DFT results

## ThSbTe [P4/nmm, no. 129], +1% biaxial strain parallel to (100)
PBEsol results
E$_{strained}$ − E$_{unstrained}$: 1.397 meV per atom
direction-averaged in-plane stress σ$_{ip}$ (positive for tension): 0.853 GPa

## Pd$_{2}$Co$_{3}$ [R-3m, no. 166], -0.8% biaxial strain parallel to (001)
PBEsol results
strain along the (001) plane normal: 0.527 %

## Ba$_{2}$BiTaS$_{6}$ [R-3, no. 148]
HSE06@PBE results
calculated band gap: 1.7 eV

## Cd$_{2}$SiMoO$_{7}$ [Cm, no. 8], -3% strain along [010], no Poisson relaxation
MACE-MPA-0 (machine-learned potential) results
E$_{strained}$ − E$_{unstrained}$: 4.208 meV per atom
uniaxial stress σ (positive in tension): -3.156 GPa

## InGaAs$_{2}$ [Amm2, no. 38]
PBE results
a-axis lattice constant: 4.213 Å
cell length b: 16.88 Å
c-axis length: 11.95 Å
density: 5.228 g/cm³
⟨d$_{NN}$⟩: 2.543 Å
shortest interatomic distance involving Ga: 2.469 Å

## Ba$_{2}$HfO$_{4}$ [I4/mmm, no. 139], pressure: 12 GPa
PBE results
remark: doubtful
minimum distance from Ba to its nearest neighbors: 2.554 Å

## In$_{6}$TeSe$_{2}$S$_{3}$ [Cm, no. 8], -1.2% strain applied along the [100] axis
r2SCAN+D3(BJ) results
effective mass of electrons: 0.13 m_0

## HfO$_{2}$ [P6$_{3}$mc, no. 186]
PBE+D3(BJ) results
atomic volume: 13 A^3/atom
experimental value: HfO2 (P21/c): volume = 11.53 Å³/atom (diffraction)

## rock-salt AgCl, +0.75% strain applied along the [110] axis
GFN1-xTB (tight binding) results
atomic volume: 22 A^3/atom
experimental value: unstrained AgCl (Fm-3m): volume = 21.33 Å³/atom (diffraction)

## Al$_{4}$NAsSb$_{2}$ [R3m, no. 160], using the Ga$_{4}$NAsSb$_{2}$ cell parameters
r2SCAN results
DOS within ~0.2 eV of E$_{F}$: 0.143 states/eV per atom

## epsilon-TiH$_{2}$ [I4/mmm, no. 139], -1% biaxial strain parallel to (110)
PBEsol results
atomic volume: 7 A^3/atom
experimental value: unstrained TiH2 (I4/mmm): volume = 7.25 Å³/atom (diffraction)

## W$_{3}$Mo$_{5}$N$_{8}$ [P3m1, no. 156], +3% biaxial strain parallel to (0001)
PBE results
atomic volume: 11 A^3/atom